Simulation summary

When Cu2Sb (P4/nmm) is measured, the volume is 16.28 Å³/atom (diffraction). LDA gives Cu₂Sb (dicopper antimonide) [P4/nmm] a V/N of 15.3 Å³/atom. r2SCAN+rVV10 gives K₃CuO [Pm3̄m] a V/N of 28.5 Å³/atom. When PbCrO4 (P21/c) is measured, the volume is 14.62 Å³/atom (diffraction). r2SCAN+rVV10 gives PbCrO4 [I41/a] a V/N of 13.7 Å³/atom. When CsSnCl3 (Pm-3m) is measured, the volume is 33.35 Å³/atom (diffraction). r2SCAN+rVV10 predicts that CsSnCl3 [Pnma] has a V/N of 31.2 Å³/atom. r2SCAN predicts that TlBaPbF₅ [Ama2] has a V/N of 21.0 Å³/atom. r2SCAN+rVV10 predicts that CaMo₂N₃ [R3m] has a V/N of 10.8 Å³/atom. r2SCAN+rVV10 predicts that InOI [Pmmn] has a V/N of 24.1 Å³/atom. r2SCAN+rVV10 gives La₃C₂N₂ [C2/m] a V/N of 17.8 Å³/atom. In the lab, Gd2Pt (Pnma) shows a volume of 25.52 Å³/atom (diffraction). r2SCAN predicts that Gd2Pt [Pnma] has a V/N of 25.7 Å³/atom. r2SCAN+rVV10 predicts that CsSiN₂H [Pca2₁] has a V/N of 14.4 Å³/atom. PBEsol predicts that TiNbMoB₆ [P6̄m2] has a V/N of 8.7 Å³/atom. r2SCAN gives SrScF₅ [C2/c] a V/N of 12.2 Å³/atom. When ScAlO3 (Pnma) is measured, the volume is 9.30 Å³/atom (293 K, diffraction). r2SCAN+rVV10 gives ScAlO₃ (scandium orthoaluminate) [R3m] a V/N of 10.3 Å³/atom. PBE predicts that CsPt₂Cd [P6₃/mmc] has a V/N of 31.3 Å³/atom. r2SCAN+rVV10 gives Hf2N2Te [P-3m1] a V/N of 16.2 Å³/atom. LDA gives Pr₂FeAl₄Si₂ [I4/mmm] a V/N of 18.5 Å³/atom. r2SCAN+rVV10 gives Sr₂CuO₂I [Pmmn] a V/N of 25.0 Å³/atom. r2SCAN gives NpPd₂As₂ [I4/mmm] a V/N of 18.9 Å³/atom. r2SCAN gives MgGa₂O₄ (magnesium gallium oxide) [R3m] a V/N of 10.2 Å³/atom. r2SCAN+rVV10 predicts that LiTh4Sb2Te3 [P63/mmc] has a V/N of 31.2 Å³/atom. r2SCAN+rVV10 predicts that Tl₃BiO₃ [Cm] has a V/N of 23.0 Å³/atom. r2SCAN+rVV10 gives KAc₂Pd₂Pt [Cmcm] a V/N of 28.1 Å³/atom. In experiments on SrCrO4 (P21/c), the volume is 14.26 Å³/atom (diffraction). r2SCAN+rVV10 predicts that SrCrO₄ (strontium chromate(VI)) [P2₁/m] (non-spin-polarized) has a V/N of 14.3 Å³/atom. As measured, Hg2GeO4 (Fddd) has a volume of 14.35 Å³/atom (diffraction). r2SCAN predicts that Hg₂GeO₄ [Fddd] has a V/N of 14.8 Å³/atom. In the lab, EuF3 (Pnma) shows a volume of 12.74 Å³/atom (diffraction). r2SCAN predicts that EuF3 [Cmcm] has a V/N of 12.7 Å³/atom. r2SCAN predicts that PbTaS₂ [P6₃/mmc] has a V/N of 21.9 Å³/atom. r2SCAN gives Li₆Al₂GeO₈ [P1̄] a V/N of 10.1 Å³/atom. r2SCAN+rVV10 gives LaAcTh₄ [P3̄m1] a V/N of 33.7 Å³/atom. r2SCAN gives PrFeSi [P4/nmm] a V/N of 20.0 Å³/atom. Experimentally, TaO(PO4) (P21/c) has a volume of 14.08 Å³/atom (diffraction). r2SCAN gives TaO(PO4) [Cmcm] a V/N of 14.8 Å³/atom. rev-vdW-DF2 predicts that Cs₆BiTe [Amm2] has a V/N of 68.4 Å³/atom. PBE gives Pa₃Te [Pm3̄m] a V/N of 24.1 Å³/atom.